Calculated properties

Crystal & Symmetry & System & Method & Remark & Result & experiment \\
\hline
C3ClN & P21/m & - & rev-vdW-DF2 & - & enthalpy of formation 0.63 eV per atom & - \\
Hf4Co2NiIr & Pmm2 & - & PET-OMat-S (machine-learned potential) & - & frequency of the lowest Γ-point optical mode (negative values denote imaginary frequencies) 27.76 cm⁻¹ & - \\
SrZn3Ga & I4mm & -0.75% biaxial strain in the (110) plane & WC & - & DOS within ~0.2 eV of E$_F$ 0.431 states/eV per atom; ΔE vs. the undeformed cell 0.703 meV per atom; average in-plane normal stress (+ tensile, − compressive) -0.914 GPa & - \\
W$_2$VCo$_2$Si$_4$ & P3m1 & - & PBEsol & - & frequency of the lowest Γ-point optical mode (negative values denote imaginary frequencies) 43.66 cm⁻¹ & - \\
W$_3$ReO$_{12}$ & I4mm & - & EV93 & - & optical reflectivity at a wavelength of 589 nm 18.25 %; RI at 589 nm 2.483; RI at 193 nm 1.340; optical constant k at λ = 193 nm 0.865 & - \\
TiV$_3$C$_3$ & R3m & - & RPA@r2SCAN & - & enthalpy of formation -0.52 eV per atom & - \\
Lu$_2$Ge$_2$O$_7$ & P4$_3$2$_1$2 & - & PBEsol & - & average electron effective mass 0.39 mₑ & - \\
C$_{12}$H$_4$I$_4$O$_2$S$_4$ & P$\bar{1}$ & at 8 GPa & HSE06 & - & calculated bandgap energy 0.00 eV & - \\
Hf$_2$RuPdP$_2$ & P$\bar{4}$m2 & - & TPSS & - & calculated min. direct gap 0.681 eV & - \\
Hf$_3$SSe$_2$Te$_3$ & P3m1 & -1.6% biaxial strain in the (0001) plane & r2SCAN+rVV10 & - & DOS within ~0.2 eV of E$_F$ 0.185 states/eV per atom; ΔE vs. the undeformed cell 4.929 meV per atom; average in-plane normal stress (+ tensile, − compressive) -1.753 GPa & - \\
Ta$_2$Re$_4$Mo & C2/m & - & LDA & - & DOS within ~0.2 eV of E$_F$ 0.743 states/eV per atom & - \\
Ruddlesden-Popper Sr2SnO4 & I4/mmm & -1% uniaxial strain along [110] & LDA & - & calculated bandgap energy 2.69 eV & unstrained Sr2SnO4 (Cmce): optical gap 4.6 eV (roughly, at an unstated temperature, by optical absorption) \\
CsCl-type CsBr & Pm$\bar{3}$m & - & TPSS & doubtful & m$_h$* (harmonic average over directions) 1.370 mₑ & - \\
Ca4Ni4Si3Ge & R3 & +4.5% biaxial strain in the (0001) plane, other dimensions held & r²SCAN & - & calculated bandgap energy 0.00 eV & - \\
C$_5$Br$_8$F$_4$N$_2$O & C2/c & - & rVV10 & doubtful: two programs disagree under rVV10 & average electron effective mass 1.43 mₑ & - \\
WRu3CoSi5 & P4mm & -1.2% biaxial strain in the (001) plane & PET-OMat-S (machine-learned potential) & - & average volume per atom 12.4 Å3/atom & - \\
Mn$_3$Ge & I4/mmm & - & LDA (VWN) & - & DOS within ~0.2 eV of E$_F$ 0.739 states/eV per atom; Fermi-surface average of v$_F$ 2.419 10⁵ m/s; DOS spin polarization near E$_F$ -42.04 %; max. atomic spin moment m$_s$ 2.397 μB & ordered moment 1.7 μB (D0_22, for Mn, 298 K, composition Mn3.4Ge, site II, alternative solution) \\
Tl$_2$Mn$_3$Se$_4$ & Fmmm & - & MACE-MPA-0 (machine-learned potential) & not the ground state; doubtful: it relaxed to a cell whose proportions differ from the given one's by over 8% & average volume per atom 26.6 Å3/atom & - \\
C4H9N & P21/c & - & HSE06+D3 & - & shortest bond length from N to its first coordination sphere 1.026 Å; d$_{max}$ from N to its first coordination shell 1.026 Å & - \\
CrFePt6 & P4/mmm & - & rMS-RPBEl & - & calculated bandgap energy 0.00 eV & - \\
AgZn$_5$ & Cmmm & - & r²SCAN & - & unit-cell edge length a 3.872 Å; lattice parameter b 11.84 Å; c-axis lattice parameter 3.843 Å; crystallographic density D$_x$ 8.198 g/cm3; average nearest-neighbor distance 2.701 Å & - \\
Pb$_2$ZnGe$_2$O$_7$ & P$\bar{4}$2$_1$m & on the lattice of Ca2ZnGe2O7 & HSE06 & - & calculated bandgap energy 3.22 eV & - \\
simple hexagonal Si & P6/mmm & started as Cmcm & RPA@r2SCAN & - & relative energy E$_{rel}$ (reference: P6/mmm structure) 0.00 meV per atom & - \\
87R-SiC & - & +1.2% biaxial strain in the (11-20) plane & Tersoff (force field) & - & average volume per atom 10.3 Å3/atom & unstrained SiC (R3m): volume 10.36 Å³/atom (diffraction) \\